Computed values

InV3O8 in C2/c, #15 by r²SCAN+U -> theoretical energy band gap 1.22 eV
pyrite-type NiS2 in Pa-3, double counting: fixed, bands: r2scan, kelvin: 600 by r²SCAN+DMFT at 600 K with a fixed double counting, paramagnetic -> band gap of the paramagnetic state from DMFT 0.0 eV [expt.: NiS2 (vaesite, Pa-3): band gap = 0.27 eV (300 K, approximate value)]
HfZrSnO6 in P21/c, #14 by r²SCAN+rVV10 -> volume per atom 11.8 Å³/atom
Ti3Fe4Ge in Im-3m, #229 by DFT-PBEsol -> shear modulus of elasticity 118 GPa, elastic modulus 300 GPa
OsSb2O7 in Cmmm, #65 by r²SCAN+rVV10 -> maximum local magnetic moment 0.69 μ_B, μ_0M_s 0.00 T, unsigned degree of spin polarisation at EF 0.00 %, energy advantage of parallel spin alignment over the best alternative arrangement -49 meV per magnetic atom
Sc3Si5 in P-62m, #189 by the learned potential PET-MAD, at its own relaxed structure and not DFT's -> mean atomic volume of the MLFF-optimized structure 16.81 Å³/atom, MLFF-predicted E_form after MLFF relaxation -0.639 eV atom⁻¹, energy relative to competing phases from a machine-learning potential at its own optimized geometries 17 meV atom⁻¹ [expt.: Sc3Si5 (AlB2 type, P6/mmm): formation enthalpy = -569 kJ/mol (298 K)]
Cr3Fe3Ga2B in P-62m, #189 by DFT-r2SCAN -> shear modulus of elasticity 81 GPa, elastic modulus 201 GPa
LaCu7O12 in Im-3, #204 by r²SCAN+U -> maximum local magnetic moment 0.86 μ_B, μ_0M_s 0.00 T, unsigned degree of spin polarisation at EF 0.00 %, energy advantage of parallel spin alignment over the best alternative arrangement -145 meV per magnetic atom
SrZnGa2S5 in Pna21, #33 by DFT-r2SCAN -> volume per atom 23.1 Å³/atom
CuCoInO4 in P4122, #91 by r²SCAN+U -> maximum local magnetic moment 2.43 μ_B, μ_0M_s 0.15 T, energy advantage of parallel spin alignment over the best alternative arrangement -62 meV per magnetic atom
K2NiF4-type Sr2CrO4 by r²SCANh -> volume per atom 12.9 Å³/atom [expt.: Sr2CrO4 (Pna21): volume = 14.80 Å³/atom (diffraction)]
YZr2Se in P4/nmm, #129 by DFT-r2SCAN -> maximum local magnetic moment 0.46 μ_B, μ_0M_s 0.00 T, unsigned degree of spin polarisation at EF 0.00 %, energy advantage of parallel spin alignment over the best alternative arrangement -15 meV per magnetic atom